DFT results

When half-Heusler MnNiSb (F-43m) is calculated with r2SCAN, the root-mean-square displacement of Mn along one axis at 0 K is 0.044 Å, the root-mean-square displacement of Ni along one axis at 0 K is 0.041 Å and the root-mean-square displacement of Sb along one axis at 0 K is 0.034 Å.

We ran r2SCAN on Pd8In2Se (P4/mmm) and found that its pressure shift rate of the highest-frequency vibrational mode is 4.0 cm-1/GPa, its mode Grüneisen parameter γ(ω_max) is 2.91, its minimum Grüneisen coefficient of vibrational modes with wavenumbers of at least 50 cm-1 is 2.1 and its bulk modulus (K) is 151 GPa.

When BaCuP (P63/mmc) is calculated with HSE06 + spin-orbit coupling, the intrinsic electron or hole concentration at 300 K is 1e+19 per cm³, the intrinsic electron or hole concentration at 600 K is 3e+19 per cm³ and the intrinsic electron or hole concentration at 900 K is 5.9e+19 per cm³.

When Cr2MoSiO6 (P1) (at a temperature of 600 K) is calculated with r²SCAN+U, the lattice thermal conductivity is 5.2 W/(m·K), the lattice thermal conductivity κl in the absence of isotopic disorder is 5.2 W/(m·K), the lattice thermal conductivity including grain-boundary scattering (100 nm grains) is 3.9 W/(m·K), the phonon thermal diffusivity Dph is 1.4 mm²/s, the volumetric specific heat at constant volume is 3.77 MJ/(m³ K) and the anharmonic linewidth/frequency (heat-capacity-weighted, %) is 3.3.

When electrons in Sc4Zr3O12 (P1) is calculated with r²SCAN + spin-orbit coupling, the Seebeck coefficient at 300 K and a carrier concentration of 1e+18 cm⁻³ is -657 uV/K, the Seebeck coefficient at 300 K and a carrier concentration of 1e+19 cm⁻³ is -459 uV/K, the Seebeck coefficient at 300 K and a carrier concentration of 1e+20 cm⁻³ is -262 uV/K and the Seebeck coefficient at 300 K and a carrier concentration of 1e+21 cm⁻³ is -89 uV/K.

When Ta8Rh (I4/mmm) is calculated with PBEsol + spin-orbit coupling, the dimensionless electron–phonon coupling (EPC) strength λ is 0.46, the relative contribution of the three lowest phonon branches to λ is 20 %, the SC transition temperature (Tc) is 0.71 K, the Tc (anisotropic) is 0.75 K, the McMillan Tc is 0.81 K and the Tc (Allen-Dynes) is 0.83 K.

We ran HSE06 + spin-orbit coupling on electrons in ordered Cd0.25Zn0.75O (Pmn21) and found that its Seebeck coefficient at 900 K and a carrier concentration of 1e+18 cm⁻³ is -451 uV/K, its Seebeck coefficient at 900 K and a carrier concentration of 1e+19 cm⁻³ is -258 uV/K and its Seebeck coefficient at 900 K and a carrier concentration of 1e+20 cm⁻³ is -99 uV/K.

We ran r²SCAN+U and PBEsol+U on V3S5 (P1) and found that its electronic part of the relative permittivity (εel) is 29.4, its phonon contribution to the static permittivity is 7.97, its refractive index (RI) is 5.42, its birefringence Δn is 2.932, its reflectivity below the band gap is 0.474 and its clamped-ion polarisability is 31.0 Å³ per formula unit.

When AgZnGaTe3 (Cm) is calculated with r²SCAN+rVV10 and r²SCAN, the stiffness coefficient c46 is -5.6 GPa.

We ran r2SCAN on Ca3MoN3 (Cmcm) and found that its root-mean-square displacement of Ca along one axis at 0 K is 0.048 Å, its root-mean-square displacement of Mo along one axis at 0 K is 0.034 Å and its root-mean-square displacement of N along one axis at 0 K is 0.060 Å.

When CuIn3Sb2Te2 (P-4m2) is calculated with r²SCAN+rVV10, the pressure shift rate of the highest-frequency vibrational mode is 4.5 cm-1/GPa, the mode Grüneisen parameter γ(ω_max) is 1.18, the minimum Grüneisen coefficient of vibrational modes with wavenumbers of at least 50 cm-1 is 1.18 and the bulk modulus (K) is 48 GPa.

We ran r2SCAN on NaTi2(PO4)3 (R-3c) and found that its % change in a per 1% change in cell volume is 0.21 and its percent c-axis strain at 1% volumetric strain is 0.57.

We ran HSE06 + spin-orbit coupling on holes in HfS2 (R-3m) and found that its Seebeck coefficient at 300 K and a carrier concentration of 1e+18 cm⁻³ is 603 uV/K, its Seebeck coefficient at 300 K and a carrier concentration of 1e+19 cm⁻³ is 405 uV/K, its Seebeck coefficient at 300 K and a carrier concentration of 1e+20 cm⁻³ is 207 uV/K and its Seebeck coefficient at 300 K and a carrier concentration of 1e+21 cm⁻³ is 52 uV/K.

We ran HSE06 + spin-orbit coupling on electrons in Ca6Ge2NF (Fm-3m) and found that its Seebeck coefficient at 600 K and a carrier concentration of 1e+18 cm⁻³ is -462 uV/K, its Seebeck coefficient at 600 K and a carrier concentration of 1e+19 cm⁻³ is -271 uV/K and its Seebeck coefficient at 600 K and a carrier concentration of 1e+20 cm⁻³ is -114 uV/K.

We ran r2SCAN on Zn2Sc2O5 (R3m) (at a temperature of 600 K) and found that its lattice thermal conductivity is 5.1 W/(m·K), its lattice thermal conductivity κl in the absence of isotopic disorder is 5.1 W/(m·K), its lattice thermal conductivity including grain-boundary scattering (100 nm grains) is 4.1 W/(m·K), its phonon thermal diffusivity Dph is 1.6 mm²/s, its volumetric specific heat at constant volume is 3.18 MJ/(m³ K) and its anharmonic linewidth/frequency (heat-capacity-weighted, %) is 6.1.

We ran r²SCAN+rVV10 on GaSe (C2/m) (at a temperature of 600 K) and found that its 50% quantile of the κL-weighted phonon frequency distribution is 40 cm-1 and its 90% quantile of the κL-weighted phonon frequency distribution is 95 cm-1.

We ran r2SCAN on RbHo2Cu3S5 (Cmcm) and found that its root-mean-square displacement of Rb along one axis at 0 K is 0.050 Å, its root-mean-square displacement of Ho along one axis at 0 K is 0.034 Å, its root-mean-square displacement of Cu along one axis at 0 K is 0.057 Å and its root-mean-square displacement of S along one axis at 0 K is 0.050 Å.

When Nb3Si2 (P4/mbm) is calculated with r2SCAN, the square root of the c-axis mean-square displacement (MSD) of Nb at 298 K is 0.058 Å, the rms vibrational amplitude of niobium in a direction perpendicular to c at 298 K is 0.060 Å, the square root of the c-axis mean-square displacement (MSD) of Si at 298 K is 0.062 Å and the rms vibrational amplitude of silicon in a direction perpendicular to c at 298 K is 0.059 Å.

We ran r2SCAN on SrLaON (R3m) (at a temperature of 300 K) and found that its third- to second-order force ratio F3/F2 in percent at classical thermal displacements is 15, its four-phonon scattering as a percentage of all scattering of heat-carrying phonons is 10 and its tunnelling contribution as a percentage of thermal conductivity is 4.

Measurements on RbGdS2 (R-3m) find a band gap of 3.86 eV (doped, band edge in photoluminescence excitation). We ran r²SCAN+rVV10 on RbGdS2 (R-3m) and found that its computed Eg is 2.63 eV.

We ran r2SCAN on D03 Fe3Ge (remark: has imaginary modes) and found that its phonon ω_min (imaginary modes negative) is -28 cm-1 and its highest lattice vibrational frequency is 299 cm-1.

When LiAlAs2O7 (C2) (at a temperature of 300 K) is calculated with r2SCAN, the third- to second-order force ratio F3/F2 in percent at classical thermal displacements is 14, the four-phonon scattering as a percentage of all scattering of heat-carrying phonons is 14 and the tunnelling contribution as a percentage of thermal conductivity is 10.

We ran HSE06 + spin-orbit coupling on electrons in InPS4 (I-4) and found that its Seebeck coefficient at 600 K and a carrier concentration of 1e+18 cm⁻³ is -580 uV/K, its Seebeck coefficient at 600 K and a carrier concentration of 1e+19 cm⁻³ is -387 uV/K, its Seebeck coefficient at 600 K and a carrier concentration of 1e+20 cm⁻³ is -226 uV/K and its Seebeck coefficient at 600 K and a carrier concentration of 1e+21 cm⁻³ is -111 uV/K.

When Cd2As3I (C2/c) (at 600 K) is calculated with r²SCAN+rVV10, the median mean free path Λ of thermal energy carriers is 24 nm, the median phonon group velocity (heat-carrying modes) is 1.7 km s⁻¹ and the median phonon lifetime (heat-carrying modes) is 13 ps.